Calculated properties

Q: What does r2SCAN give for La3Ge2N3O4 (No. 119)?
A: The atomic volume is 12.7 Å³ per atom.

Q: What does PBEsol give for HfAl2PbO6 (No. 123)?
A: The atomic volume is 10.1 Å³ per atom.

Q: What does PBE give for zincblende gallium(III) arsenide (-1% biaxial strain parallel to (001)) (remark: without LO-TO splitting)?
A: The highest Γ-point phonon frequency is 261 cm-1.
Measurements on unstrained GaAs (F-43m) find a highest zone-centre phonon of 267.5 cm⁻¹ (zone-centre TO phonon).

Q: What does PBE+U give for Bi2NiSr2O6 (No. 64)?
A: The unit cell dimension a is 5.238 angstrom, the b lattice parameter is 24.83 angstrom and the cell parameter along the c axis is 5.717 angstrom.

Q: What does PET-OMAD-S (machine-learned potential) give for RbBC7 (No. 38)?
A: The lowest q = 0 optical phonon frequency ν_opt (minus sign if imaginary) is 58.75 cm-1.

Q: What does PBE give for SiGeO4 (No. 4) (+1.5% biaxial strain parallel to (001))?
A: The calculated band gap Eg is 4.24 eV.

Task: estimate the PBE+D3 result for Na2H (No. 164).
Answer: formation enthalpy -0.06 eV/atom

Task: estimate the PBE result for ZrTe (P-6m2) (+1.5% biaxial strain in the (0001) plane, other dimensions held).
Answer: ⟨dNN⟩ 2.947 angstrom, smallest first-neighbour distance of zirconium 2.947 angstrom and longest Zr–X distance (X = first-shell neighbor) 2.947 angstrom

Q: What does PBE give for ZnMg5O6 (No. 12) (-1% biaxial strain parallel to (001))?
A: The harmonic average of the effective mass of holes over crystal directions is 1.742 m₀, the E_strain is 2.366 meV per atom and the half-trace of the in-plane stress tensor (compression negative) is -3.670 GPa.

Q: What does r2SCAN give for anatase titania (+1% biaxial strain parallel to (001))?
A: The calculated smallest valence-to-conduction band gap at the same k-point is 2.805 eV.
Experimentally, unstrained TiO2 (anatase, I41/amd) has a smallest direct gap of 3.98 eV (experiment quoted from earlier work).

Q: What does MACE-MPA-0 (machine-learned potential) give for Ge2ZrTiO6 (No. 99)?
A: The lowest q = 0 optical phonon frequency ν_opt (minus sign if imaginary) is -158.1 cm-1.

Task: estimate the PBE result for Sn3Hf3N8 (No. 166) (-1% biaxial strain parallel to (11-20)).
Answer: E_strain 3.152 meV per atom and half-trace of the in-plane stress tensor (compression negative) -3.759 GPa

Q: What does Stillinger-Weber (force field) give for Hg2SeTe (No. 115)?
A: The atomic volume is 30.8 Å³ per atom.

Task: estimate the LDA result for ferrous selenide (FeSe) (No. 129) (remark: doubtful).
Answer: atomic volume 17.1 Å³ per atom
Measurements on it find a volume of 19.65 Å³/atom (293 K, diffraction).

Q: What does HSE06 give for Zn2SeS (No. 156) (+1% [11-20] uniaxial strain)?
A: The calculated band gap Eg is 2.68 eV.

Task: estimate the rSCAN result for PbSi4CGe4 (R3m) (at 3 GPa).
Answer: calculated band gap Eg 0.00 eV

Q: What does GW (G0W0@PBE) give for SrCN2 (R-3m) (on the lattice of CaCN2)?
A: The calculated band gap Eg is 5.27 eV.

Q: What does SevenNet-l3i5 (machine-learned potential) give for SnZnCdO4 (No. 51)?
A: The lowest q = 0 optical phonon frequency ν_opt (minus sign if imaginary) is 47.74 cm-1.

Q: What does GLLB-SC give for SnZn2SiO6 (No. 146)?
A: The harmonic average of the effective mass of holes over crystal directions is 2.663 m₀.

Q: What does MACE-MPA-0 (machine-learned potential) give for tetragonal K2SnBr6 (P4/mnc) (+1.2% biaxial strain in the (001) plane)?
A: The E_strain is 0.465 meV per atom and the half-trace of the in-plane stress tensor (compression negative) is 0.168 GPa.

Task: estimate the SevenNet-0 (machine-learned potential) result for MnSiO4 (No. 65) (+1% biaxial strain parallel to (001)).
Answer: E_strain 2.139 meV per atom and half-trace of the in-plane stress tensor (compression negative) 3.801 GPa

Q: What does optB86b-vdW give for TaGe (No. 225) (in the unit cell of HfGe)?
A: The νH is 0.291, the longitudinal acoustic velocity (polycrystalline average) is 3.959 km s⁻¹, the S-wave velocity of the polycrystalline material is 2.149 km s⁻¹ and the ΘD (elastic) is 263.6 K.

Task: estimate the HSE06@PBE result for W4Se5Te3 (P3m1).
Answer: calculated band gap Eg 0.91 eV

Q: What does PBE+D3(BJ) give for a sheet of BiSbSeTe2?
A: The electron band mass is 0.10 m₀.